RuB2-type osmium diboride, at 8 GPa; r2SCAN; unit-cell edge length a 2.854 Å; unit-cell edge length b 4.656 Å; lattice constant c 4.056 Å; density 13.06 g/cm3; mean NN distance 1.924 Å; shortest B–neighbor distance in the first coordination shell 1.806 Å; vs measured: OsB2 (orthorhombic OsB2 type, Pmmn): a = 4.673, b = 2.87, c = 4.079 Å (single crystal, 100 K, Pmmn setting, single-crystal XRD, on the paper's own axes); OsB2 (orthorhombic, Pmmn) at ambient pressure: density 12.83 g/cm³ (theoretical density)
CuInGeSe4 in I-4, -2% biaxial strain in the (001) plane; PBEsol; elastic strain energy 2.505 meV/atom
α-titanium(II) oxide; LDA; volume per atom 10.2 Å³/atom; vs measured: volume 10.80 Å³/atom (diffraction)
zinc-blende gallium bismide in F-43m; PBE+D3(BJ); ΔE_f 0.04 eV atom⁻¹